{"compound": "tetragonal lead titanium tin sulfide (PbTi₂SnS₆)", "space_group": "P4/mmm", "method": "SevenNet-l3i5 (machine-learned potential)", "remark": "without LO-TO splitting", "ω_max(Γ) [cm⁻¹]": 406}
{"compound": "trigonal HgSeTeZn", "space_group": "P3m1", "method": "PET-OMat-S (machine-learned potential)", "E_f [eV atom⁻¹]": -0.32}
{"compound": "trigonal Ga₂In₂Se₃Te", "space_group": "P3m1", "method": "DFT-HSE06", "calculated direct band gap [eV]": 0.599}
{"compound": "tetragonal lead calcium tin oxide (PbCaSn₂O₆)", "space_group": "I4̄2m", "method": "WC", "electron effective mass [m0]": 0.39}
{"compound": "PtS2", "space_group": "P-3m1", "system": "+1% biaxial strain in the (0001) plane", "method": "rVV10", "E(ε) − E(0) [meV atom⁻¹]": 2.363, "mean in-plane stress σ_∥ (positive = tensile) [GPa]": 1.985}
{"compound": "orthorhombic intermetallic Ru₂IrNi", "space_group": "Pmm2", "system": "+1.5% uniaxial strain along [100]", "method": "PET-OMat-S (machine-learned potential)", "average volume per atom [A^3/atom]": 13.4}
{"compound": "GeSi11C2", "space_group": "R3m", "method": "DFT-PBEsol", "DOS near E_F (about ±0.4 eV) [states/eV per atom]": 0.119}
{"compound": "rhombohedral magnesium iodide (MgI₂)", "space_group": "R3̄m", "method": "vdW-DF", "average volume per atom [A^3/atom]": 36.8, "expt.": "MgI2 (P-3m1): volume = 34.18 Å³/atom (150 K, diffraction)"}
{"compound": "delta-WN", "space_group": "P-6m2", "method": "rSCAN", "DOS near E_F (about ±0.2 eV) [states/eV per atom]": 0.497, "average Fermi velocity [10⁵ m/s]": 7.271}
{"compound": "monoclinic GeN₂OSi", "space_group": "Cm", "method": "HSE06@PBE", "calculated band gap [eV]": 4.93}
{"compound": "tetragonal bismuth oxide (BiO₂)", "space_group": "P4₂/mnm", "system": "at 2 GPa", "method": "DFT-PBEsol", "average volume per atom [A^3/atom]": 15.2, "expt.": "BiO2 (P21/m) at ambient pressure: volume = 23.80 Å³/atom (298 K, diffraction)"}
{"compound": "orthorhombic barium strontium zirconium oxide (BaSrZr₂O₆)", "space_group": "Pmm2", "system": "+3% uniaxial strain along [001]", "method": "rigid-ion Morse (force field)", "remark": "doubtful", "E(ε) − E(0) [meV atom⁻¹]": 12.94, "σ_uniaxial (tensile > 0) [GPa]": 8.961}
{"compound": "hexagonal titanium rhenium sulfide (TiReS₄)", "space_group": "P6̄m2", "method": "PBE+D3(BJ)", "D_calc [g/cm³]": 5.690, "mean distance to the closest neighbouring atom [Å]": 2.404, "lattice parameter a [Å]": 3.256, "cell parameter along the c axis [Å]": 11.52, "⟨d_NN⟩ (Ti site, 6-fold coordination) [Å]": 2.413}
{"compound": "hexagonal SeTeW", "space_group": "P6₃mc", "system": "-1% uniaxial strain along [11-20]", "method": "PBE+D3(BJ)", "lattice parameter a [Å]": 3.382, "cell parameter along the c axis [Å]": 13.26, "D_calc [g/cm³]": 9.926, "mean distance to the closest neighbouring atom [Å]": 2.598, "d_min(Se–first shell) [Å]": 2.540, "longest center-to-vertex distance in the Se coordination polyhedron [Å]": 2.547}
{"compound": "Ga2NP", "space_group": "P-4m2", "method": "PET-OMAD-S (machine-learned potential)", "bulk modulus B_0 [GPa]": 114}
{"compound": "ReSSe", "space_group": "P-1", "system": "+1% biaxial strain in the (001) plane", "method": "PBE+D3(BJ)", "lattice parameter a [Å]": 6.527, "cell length b [Å]": 6.630, "cell parameter along the c axis [Å]": 6.894, "D_calc [g/cm³]": 8.577, "mean distance to the closest neighbouring atom [Å]": 2.418, "d_min(Se–first shell) [Å]": 2.472}
{"compound": "InPS3", "space_group": "Immm", "method": "DFT-HSE06", "calculated band gap [eV]": 2.33}
{"compound": "TlAlBi2", "space_group": "P4/mmm", "method": "PET-OMAD-S (machine-learned potential)", "elastic stiffness c44 [GPa]": 15.43, "Poisson's ratio (Voigt–Reuss–Hill average)": 0.386, "longitudinal acoustic velocity (polycrystalline average) [km s⁻¹]": 2.599, "v_t (polycrystal) [km s⁻¹]": 1.121, "Debye temperature from elastic constants [K]": 125.1}
{"compound": "Cu2InGaO4", "space_group": "C2/m", "method": "PET-OMAD-S (machine-learned potential)", "average volume per atom [A^3/atom]": 12.3}
{"compound": "rhombohedral potassium copper oxide (KCu₃O₂)", "space_group": "R3̄m", "method": "r²SCAN+D4", "electron effective mass [m0]": 1.17}
{"compound": "tetragonal B₂Mn₅Si", "space_group": "I4/mcm", "method": "DFT-PBE", "E_f [eV atom⁻¹]": -0.41}
{"compound": "Sb4S3Se3", "space_group": "P2/m", "method": "HSE06@PBE", "calculated band gap [eV]": 0.50, "expt.": "Sb4S3Se3 (alloy, Pnma): band gap = 1.33 eV (nanostructure, optical absorption)"}
{"compound": "monoclinic GeO₈Si₂Sn", "space_group": "Pm", "system": "-1.5% biaxial strain in the (100) plane", "method": "HSE06@PBE", "calculated band gap [eV]": 4.54}
{"compound": "ScPb2TaO6", "space_group": "Amm2", "system": "-2% biaxial strain in the (001) plane", "method": "PET-OMat-S (machine-learned potential)", "E(ε) − E(0) [meV atom⁻¹]": 9.143, "mean in-plane stress σ_∥ (positive = tensile) [GPa]": -5.299}